DFT results

Ba2UMnO6 [Fm-3m], neutral U-on-Mn antisite, 40-atom cell
functional: PBEsol
calculated widest gap in the density of states around EF: 0.405 eV
calculated electronic gap between occupied and empty levels: 0.000 eV

alpha-Zn3P2, Ag replacing Zn (AgZn) (site 3 of 3), 1 out of 24
functional: AK13
calculated widest gap in the density of states around EF: 0.799 eV
calculated electronic gap between occupied and empty levels: 0.000 eV
experimental value: undoped Zn3P2 (P42/nmc): band gap 1.5 eV

CaPbHf2O6 [Imm2, #44]
functional: HSE06
calculated widest gap in the density of states around EF: 4.490 eV
calculated electronic gap between occupied and empty levels: 4.490 eV

Cs3LaI6 [P4_2/m, #84], Cl replacing I (ClI) (5-fold site), 1 out of 24
functional: HSE06
calculated widest gap in the density of states around EF: 4.371 eV
calculated electronic gap between occupied and empty levels: 4.371 eV

Mg3CdSn2O8 [Imm2, #44], neutral antisite Cd on the Sn sublattice (CdSn), 28 atoms/cell
functional: AM05
remark: doubtful: the moment doesn't fit the electron count, so bands are partly filled on this k-mesh
calculated widest gap in the density of states around EF: 1.765 eV
calculated electronic gap between occupied and empty levels: 0.000 eV

In2GaAlAs4 [I-42m, #121], neutral interstitial In (In_i), 40 atoms/cell
functional: HSE06
calculated widest gap in the density of states around EF: 1.125 eV
calculated electronic gap between occupied and empty levels: 0.000 eV

alpha-NiMoO4
functional: r2SCAN+rVV10
calculated widest gap in the density of states around EF: 2.278 eV
calculated electronic gap between occupied and empty levels: 2.278 eV
experimental value: band gap 2.2 eV

ZrFeZn4 [F-43m, #216]
functional: HSE06
calculated widest gap in the density of states around EF: 0.392 eV
calculated electronic gap between occupied and empty levels: 0.392 eV

MgHgCdTe3 [P3m1, #156]
functional: LAK
calculated widest gap in the density of states around EF: 0.724 eV
calculated electronic gap between occupied and empty levels: 0.724 eV

In5Ga3Te2Se6 [P1]
functional: LDA
calculated widest gap in the density of states around EF: 0.268 eV
calculated electronic gap between occupied and empty levels: 0.268 eV

Sr2AlNbO6 [Fm-3m], Ta substituting for Nb, 1 in 4
functional: DD-RSH-CAM
calculated widest gap in the density of states around EF: 5.960 eV
calculated electronic gap between occupied and empty levels: 5.960 eV

Mg3MnN3 [P-3], neutral N vacancy, 42-atom cell
functional: PBE0
calculated widest gap in the density of states around EF: 1.320 eV
calculated electronic gap between occupied and empty levels: 1.320 eV
net spin magnetization integrated over the cell: 1 Bohr magnetons
highest spin magnetic moment among all atomic sites: 1.976 Bohr magnetons

InAl2BP4 [C2, #5], Ga replacing B (GaB), 1 out of 6
functional: r2SCAN
calculated widest gap in the density of states around EF: 0.909 eV
calculated electronic gap between occupied and empty levels: 0.909 eV

AsSe2 [C2/m, #12], S replacing Se (SSe) (site 3 of 4), 1 out of 24
functional: DD-RSH-CAM
calculated widest gap in the density of states around EF: 0.867 eV
calculated electronic gap between occupied and empty levels: 0.867 eV

ordered Ga0.75Al0.25N [R3m, #160]
functional: r2SCAN+D3(BJ)
calculated widest gap in the density of states around EF: 2.676 eV
calculated electronic gap between occupied and empty levels: 2.676 eV
experimental value: Ga0.75Al0.25N (alloy, amorphous): optical gap 4.1 eV (film, from transmission cutoff near 300 nm, UV-visible transmission)

ZnAl4O7 [C2/c], neutral O vacancy (site 2 of 4), 48-atom cell
functional: HSE06
calculated widest gap in the density of states around EF: 4.401 eV
calculated electronic gap between occupied and empty levels: 4.401 eV

CsLi2H3O3 [P21/m], P substituting for O (site 2 of 3), 8.33% P
functional: evGW0@r2SCAN
remark: doubtful
calculated widest gap in the density of states around EF: 3.623 eV

TlAlI4 [P2_1/c, #14], Te replacing I (TeI) (site 1 of 4), 1 out of 16
functional: DD-RSH-CAM
remark: doubtful
calculated widest gap in the density of states around EF: 2.635 eV

Rb2KRhCl6 [P-3m1, #164]
functional: DSH
calculated widest gap in the density of states around EF: 6.683 eV
calculated electronic gap between occupied and empty levels: 6.683 eV

ordered Zr0.25Ti0.75Se2, Al replacing Ti (AlTi) in a sheet, 1 out of 9
functional: HSE06
calculated widest gap in the density of states around EF: 0.353 eV
calculated electronic gap between occupied and empty levels: 0.000 eV

Ba2In2O5 [Ima2]
functional: DD-PBE0
calculated widest gap in the density of states around EF: 2.733 eV
calculated electronic gap between occupied and empty levels: 2.733 eV
experimental value: optical gap 2.94 eV (at an unstated temperature, by diffuse reflectance spectroscopy, on a polycrystal)

CsCdInP2 [C2/m, #12], Si replacing P (SiP) (3-fold site), 1 out of 12
functional: r2SCAN+D4+SOC
calculated widest gap in the density of states around EF: 1.003 eV
calculated electronic gap between occupied and empty levels: 0.000 eV

AlPS4 [C2/m, #12], neutral S vacancy defect (VS) (1-fold site), 48 atoms/cell
functional: HSE06+D3(BJ)
calculated widest gap in the density of states around EF: 2.651 eV
calculated electronic gap between occupied and empty levels: 2.651 eV

Cs3GaP2 [P2_1/c, #14]
functional: HSE06
calculated widest gap in the density of states around EF: 1.706 eV
calculated electronic gap between occupied and empty levels: 1.706 eV

wolframite-type ZnMoO4, Pb replacing Zn (PbZn), 1 out of 8
functional: DD-RSH-CAM+SOC
calculated widest gap in the density of states around EF: 2.902 eV
calculated electronic gap between occupied and empty levels: 2.902 eV
experimental value: undoped ZnMoO4 (wolframite, P2/c): band gap 3.22 eV

Cu3V2O8 [P-1, #2], Ge replacing vanadium (Ge_V), 1 out of 4
functional: Hartree-Fock
calculated widest gap in the density of states around EF: 12.83 eV
calculated electronic gap between occupied and empty levels: 12.83 eV
experimental value: undoped Cu3V2O8 (P-1): band gap 2.18 eV (powder, diffuse reflectance)

Cd3HgZn4S8 [Pm], neutral Hg-on-Zn antisite (site 3 of 4), 32-atom cell
functional: HSE06
calculated widest gap in the density of states around EF: 1.956 eV
calculated electronic gap between occupied and empty levels: 1.956 eV

YSc2InN4 [C2/m, #12], Zr replacing Sc (ZrSc) (site 2 of 3), 1 out of 12
functional: r2SCAN
calculated widest gap in the density of states around EF: 1.182 eV
calculated electronic gap between occupied and empty levels: 0.000 eV

K2PbSn2Se4 [C2/m, #12], Sb replacing Sn (SbSn), 1 out of 12
functional: PBEsol
calculated widest gap in the density of states around EF: 0.461 eV
calculated electronic gap between occupied and empty levels: 0.000 eV

Ba2LaNbO6 [C2/m, #12]
functional: HISS
calculated widest gap in the density of states around EF: 5.377 eV
calculated electronic gap between occupied and empty levels: 5.377 eV

BSeS [P-1, #2]
functional: DD-RSH-CAM
calculated widest gap in the density of states around EF: 3.362 eV
calculated electronic gap between occupied and empty levels: 3.362 eV

ordered In0.25Ga0.75As [Pmm2, #25], neutral antisite As on the Ga sublattice (AsGa) (site 1 of 2), 32 atoms/cell
functional: r2SCAN
calculated widest gap in the density of states around EF: 0.321 eV
calculated electronic gap between occupied and empty levels: 0.321 eV
experimental value: In0.25Ga0.75As (alloy, F-43m): band gap 1.18 eV (film, strained on GaAs, optical measurement)